Crystal	Symmetry	System	expt.	Functional	Remark	Result
antifluorite lithium selenide	Fm-3m, No. 225	-	a = 6.01 Å (cF12)	HSE06	-	lattice parameter along the a axis 5.973 Å
tetragonal spinel zinc manganite	-	-	volume 10.80 Å³/atom (diffraction)	BEEF-vdW	-	average volume per atom 11.3 Å^3/atom
Ti3GeC2	P63/mmc	-	-	OFR2	-	average volume per atom 12.1 Å^3/atom
CoP2	P21/c	-	-	HSEsol	-	average volume per atom 12.4 Å^3/atom
9R-barium ruthenate	-	-	-	BLYP	-	formation energy from the elements -1.90 eV/atom
GdPd3	Pm-3m, No. 221	-	a = 4.085 Å (304 K, X-ray diffraction)	PBEsol	-	lattice parameter along the a axis 4.074 Å
lacunar spinel GaNb4S8	-	-	a = 9.985 Å (293 K, diffraction)	r²SCAN	-	lattice parameter along the a axis 10.036 Å
cotunnite-type stannous chloride	-	-	volume 26.49 Å³/atom (diffraction)	r²SCAN	-	average volume per atom 27.7 Å^3/atom
anti-CdCl2-type diyttrium carbide	-	-	volume 22.71 Å³/atom (diffraction)	vdW-DF-cx	-	average volume per atom 22.5 Å^3/atom
α-tungsten monoboride	I41/amd, No. 141	-	formation enthalpy -63 kJ/mol, or -0.326 eV/atom (α, tetragonal Bg α-MoB-type, 298 K)	SCAN	-	formation energy from the elements -0.28 eV/atom
layered LCO	-	-	shear modulus 80 GPa (pulse-echo ultrasound), Young's modulus 198 GPa (pulse-echo ultrasound), Poisson's ratio 0.24 (pulse-echo ultrasound)	PBEsol	-	orientation-averaged shear modulus G 90.3 GPa; polycrystalline elastic modulus E 228 GPa; aggregate Poisson's ratio 0.260; C11 367 GPa; C12 112 GPa; C13 73.4 GPa
BIBO (bismuth triborate)	-	-	bulk modulus 38 GPa (high-pressure powder XRD)	r²SCAN	-	bulk elastic modulus 52 GPa
LaVI5O16	P21/c, No. 14	-	-	BEEF-vdW	-	V spin moment 0.69 Bohr magnetons
rock-salt rubidium iodide	-	on the r2SCAN+rVV10 structure	electronic permittivity 2.63 (NaCl type)	r2SCAN+rVV10 with independent particles and G0W0's gap	-	electronic dielectric constant 2.61
zircon-type erbium orthovanadate	-	-	-	revPBE+D3	4f levels left out	calculated band-gap energy 2.94 eV
AgSbO3	Fd-3m	-	band gap 2.3 eV (powder, spectroscopic ellipsometry)	HSEsol	-	calculated band-gap energy 2.20 eV
C14 ScFe2	P63/mmc	-	-	vdW-DF3-opt2	-	Sc spin moment 0.31 Bohr magnetons; Fe spin moment 1.54 Bohr magnetons
gamma-CuI	F-43m	-	static permittivity 6.5 (experimental value quoted from Hanson et al.)	HSE06+D3	-	static relative permittivity 6.2
chalcopyrite lithium gallium telluride	-	on the r2SCAN+rVV10 structure	band gap 2.31 eV (chalcopyrite)	G₀W₀@r2SCAN, plus r2SCAN's shift by spin-orbit coupling	-	calculated smallest direct band-gap energy E_g,dir 2.81 eV
eitelite Na2Mg(CO3)2	-	-	-	revPBE+D3	-	calculated smallest direct band-gap energy E_g,dir 4.72 eV
P2Se5 (phosphorus pentaselenide)	P21/c, No. 14	-	volume 26.97 Å³/atom (295 K, diffraction)	vdW-DF3-opt2	-	average volume per atom 25.3 Å^3/atom
perovskite YTiO3	Pnma, No. 62	-	-	B3LYP	the highest of several in any direction	LO phonon frequency at Γ 683 cm-1
ilmenite cobalt(II) titanate	-	-	-	BLYP	of the electrons alone, at long wavelengths	refr. index 3.60; optical anisotropy Δn 1.04
chalcopyrite cadmium tin arsenide	I-42d, No. 122	-	-	r²SCAN	-	energy required to separate the solid into free neutral atoms 2.70 eV/atom
YCl3 (yttrium chloride)	C2/m, No. 12	-	volume 31.05 Å³/atom (diffraction)	rVV10	-	average volume per atom 29.9 Å^3/atom
D022 tantalum trialuminide	I4/mmm, No. 139	-	formation enthalpy -26.1 kcal/mol (298 K)	OFR2	-	formation energy from the elements -0.34 eV/atom
L21 Ru2MnSi	-	-	-	vdW-DF-cx	-	average volume per atom 12.6 Å^3/atom
Ba3Zr2S7	P42/mnm	-	a = 7.071, c = 25.418 Å (n=2 Ruddlesden-Popper, tetragonal, single crystal, 100 K, single-crystal X-ray diffraction)	optB88-vdW	-	lattice parameter along the a axis 7.120 Å; unit cell dimension c 25.361 Å
Ba5In4Te4S7	Imm2	-	band gap 2.13 eV (optical absorption edge)	r²SCAN	-	calculated band-gap energy 1.65 eV
D022 vanadium trialuminide	I4/mmm, No. 139	-	-	r2SCAN0	-	average volume per atom 14.2 Å^3/atom
H4B2O4 (bis-boronic acid)	P21/c, No. 14	-	volume 8.98 Å³/atom (273 K, diffraction)	PBEsol	-	average volume per atom 9.6 Å^3/atom
CdMoTeO6	P-421m	-	a = 5.284 Å (tetragonal)	optB86b-vdW	-	lattice parameter along the a axis 5.293 Å; unit cell dimension c 9.041 Å